compound & symmetry & system & functional & result & observed \\
\hline
Sc$_{2}$Pt$_{3}$Zn & P4/nmm & - & DFT-r2SCAN & magnetic moment 0.00 μB per atom & - \\
LiMgAuSn & F-43m & - & DFT-PBE & magnetic moment 0.00 μB per atom & - \\
LiCo$_{6}$O$_{7}$ & P1 & - & r²SCAN+U & volume 11.5 Å³ per atom & - \\
MnH₂P₂O₅ & C2 & - & r²SCAN+U & volume 15.8 Å³ per atom & - \\
RbNaPdH$_{2}$ & Cmcm & - & DFT-HSE06 & computed least direct gap 0.55 eV & - \\
MnCo2 & Fd-3m & - & DFT-PBE & volume 12.2 Å³ per atom & - \\
TiCrBeB & Pmmn & - & DFT-r2SCAN & largest atomic moment 1.63 μB; magnetisation 0.00 T; size of the spin polarisation at Fermi level 0.0 %; lead of parallel spins over the best other order -89 meV per magnetic atom & - \\
Be$_{3}$B$_{2}$O$_{6}$ & Cm & - & DFT-r2SCAN & shear modulus 158 GPa; Young's modulus 378 GPa & - \\
thallous perrhenate & I4$_{1}$/a & - & DFT-PBE & computed band gap 3.47 eV & - \\
trilithium phosphide & Fm$\bar{3}$m & - & LAK & density 1.64 g/cm³ & Li3P (hexagonal, P63/mmc): density 1.43 g/cm³ \\
MnFeIn$_{2}$O$_{6}$ & Pc & - & r²SCAN+U & volume 11.4 Å³ per atom & - \\
Ag$_{2}$Hg$_{3}$I$_{8}$ & P$\bar{4}$2m & - & r²SCAN+D4 & volume 40.7 Å³ per atom & - \\
TlVF6 & R-3m & - & DFT-HSE06 & computed least direct gap 2.79 eV & - \\
CeCoNi$_{4}$ & Cmmm & - & DFT-r2SCAN & magnetic moment 0.37 μB per atom & - \\
Hf$_{2}$TaNi$_{4}$ & I4/mmm & - & DFT-r2SCAN & largest atomic moment 0.17 μB; magnetisation 0.00 T; size of the spin polarisation at Fermi level 0.0 %; lead of parallel spins over the best other order -1.5 meV per magnetic atom & - \\
Lu$_{3}$Zn$_{2}$P$_{3}$S$_{2}$ & R3m & nonmagnetic calculation & r²SCAN+rVV10 & volume 20.6 Å³ per atom & - \\
CuPN$_{2}$ & I$\bar{4}$2d & - & DFT-HSE06 & computed least direct gap 3.72 eV; density 5.30 g/cm³; energy above competing phases -13 meV/atom & - \\
LuAlN2 & R-3m & - & HSEsol & formation energy -1.54 eV per atom & - \\
alpha-zirconium nitride bromide & - & - & DFT-PBE & density 4.16 g/cm³; energy above competing phases 7 meV/atom; cohesive energy 5.93 eV/atom & - \\
KGd$_{5}$S$_{6}$ & C2/m & - & DFT-r2SCAN & magnetic moment 0.59 μB per atom & - \\
NaSi$_{2}$BO$_{6}$ & C2 & - & DFT-HSE06 & computed least direct gap 6.87 eV & - \\
MnFeW$_{2}$O$_{8}$ & P2/c & - & r²SCAN+U & density 7.34 g/cm³; energy above competing phases 0 meV/atom & density 7.37 g/cm³ (wolframite, synthetic) \\
Tl$_{2}$Hg$_{3}$Se$_{4}$ & Pbcn & - & r²SCAN+rVV10 & volume 28.2 Å³ per atom & Tl2Hg3Se4 (C2/c): volume 27.26 Å³/atom (293 K, diffraction) \\
CaPtTeO$_{6}$ & P312 & - & r²SCAN+rVV10 & bulk modulus 120 GPa & - \\